First-principles data

When trigonal Pb2SeCTe5 in P3m1 is calculated with rev-vdW-DF2 (remark: doubtful: the result may have an error that comes from the set-up or the analysis), the mean distance from the Pb site to its first shell of neighbours is 3.168 Å.
We ran SCAN on SrPbTi2O6 in P4/mmm (remark: doubtful) and found that its mean electron effective mass is 0.67 electron masses.
When RuCo4Si10 in R-3m is calculated with PET-OMat-S (machine-learned potential), the lowest optical phonon at the zone centre (negative if imaginary) is 71.50 cm⁻¹.
We ran PET-MAD-S 1.6 (machine-learned potential) on trigonal MgZn5S3Se3 in P3m1 and found that its volume is 21.7 Å³ per atom.
We ran PET-OMat-S (machine-learned potential) on trigonal CdSnSeTe in P3m1 and found that its formation energy is -0.36 eV per atom.
When monoclinic yttrium lutetium fluoride YLuF6 in P2/m is calculated with SevenNet-l3i5 (machine-learned potential), the formation energy is -4.14 eV per atom.
We ran SevenNet-l3i5 (machine-learned potential) on trigonal AuCuSnBi intermetallic in P3m1 (+2% biaxial strain in the (11-20) plane, other dimensions held) (remark: without LO-TO splitting) and found that its highest zone-center phonon frequency is 134 cm⁻¹.
We ran DFT-PBE on tetragonal ordered AlAs0.5Sb0.5 in P-4m2 (remark: without LO-TO splitting) and found that its highest zone-center phonon frequency is 349 cm⁻¹.
When CdZnSSe in P3m1 is calculated with Stillinger-Weber (force field), the volume is 23.6 Å³ per atom.
When NbRu in P4/mmm (+1% uniaxial strain along [110]) is calculated with SevenNet-0 (machine-learned potential), the volume is 16.2 Å³ per atom. When unstrained NbRu (P4/mmm) is measured, the volume is 15.21 Å³/atom (diffraction).
When Sn3SiO8 in P2/m (at 10 GPa) is calculated with DFT-r2SCAN, the calculated band gap is 2.72 eV.
We ran PBE+U on perovskite lutetium chromite and found that its formation energy is -3.25 eV per atom.
We ran DFT (LDA) on paraelectric hexagonal YMO (spins ferromagnetic) and found that its calculated band gap is 0.00 eV. In the lab, YMnO3 (hexagonal, P63cm) shows an optical gap of 1.28 eV (single crystal, 298 K, absorption edge).
We ran MACE-MPA-0 (machine-learned potential) on trigonal cuprous aluminate (CuAlO2) in P3m1 and found that its shear modulus (Hill average) is 35.54 GPa, its Young's modulus (Hill average) is 94.32 GPa, its elastic constant C11 is 191.5 GPa, its elastic constant C12 is 94.32 GPa, its elastic constant C13 is 52.88 GPa and its elastic constant C33 is 99.51 GPa.
We ran DFT-PBEsol on rhombohedral ordered CsTlI1.5Cl1.5 in R3m (+0.5% biaxial strain in the (0001) plane) and found that its volume is 40.0 Å³ per atom.
When orthorhombic iridium nickel germanide IrNiGe2 in Pmn21 (+1% biaxial strain in the (001) plane) is calculated with DFT-PBE, the lattice constant a is 3.669 Å, the lattice constant b is 5.442 Å, the lattice constant c is 6.071 Å, the density is 10.86 g/cm³, the mean distance to the nearest neighbour is 2.434 Å and the shortest distance from Ir to its first shell of neighbours is 2.435 Å.